Formula	Symmetry	System	Functional	Remark	Result	observed
rock-salt titanium(III) nitride	Fm-3m, no. 225	-	DFT (LDA)	-	DOS within ~0.2 eV of EF 0.390 states/eV per atom; average Fermi velocity 7.466 10⁵ m/s	-
B7 C1 Cr1 Nb1	Pm, no. 6	-	DFT-PBEsol	-	formation energy per atom -0.08 eV atom⁻¹	-
1T-SnSe2	P-3m1	+1% uniaxial strain along [11-20]	PBE+D3	without LO-TO splitting	maximum zone-center phonon frequency (no LO-TO splitting) 236 cm^-1	-
C1 N2 Nb3	Immm, no. 71	-	DFT-PBE	-	cell volume per atom 11.0 Å^3/atom	-
sodium iodide	Fm-3m, no. 225	biaxially strained by +2.4% in the (001) plane, cell otherwise fixed	GLLB-SC	-	calculated minimum direct band gap 6.667 eV	unstrained NaI (Fm-3m): band gap 5.89 eV
Mo1 Nb3 O8	Cmmm, no. 65	biaxial ε∥ = -1%, (100) plane	WC	-	DOS within ~0.4 eV of EF 0.414 states/eV per atom; spin polarization around the Fermi energy -5.97 %; max. atomic spin moment ms 1.442 μB	-
TiAl2	Cmmm	-	DFT (LDA)	-	unit-cell edge length a 3.871 angstrom; lattice constant b 11.97 angstrom; c 3.933 angstrom; calculated density 3.713 g/cm³; mean nearest-neighbour (NN) spacing 2.688 angstrom	a = 3.959, b = 12.094, c = 4.032 Å (diffraction, on the paper's own axes); TiAl2 (I41/amd): density 3.512 g/cm³ (X-ray density)
Mg2TiGeO6	R3	+1.5% biaxial strain in the (0001) plane	DFT-PBEsol	-	electron band mass 1.31 m0	-